Simulation summary

rutile PbO2, +1.5% uniaxial strain along [100] | PBEsol | volume: 14 Å³ per atom [experiment: unstrained PbO2 (P42/mnm): volume 13.88 Å³/atom (diffraction)]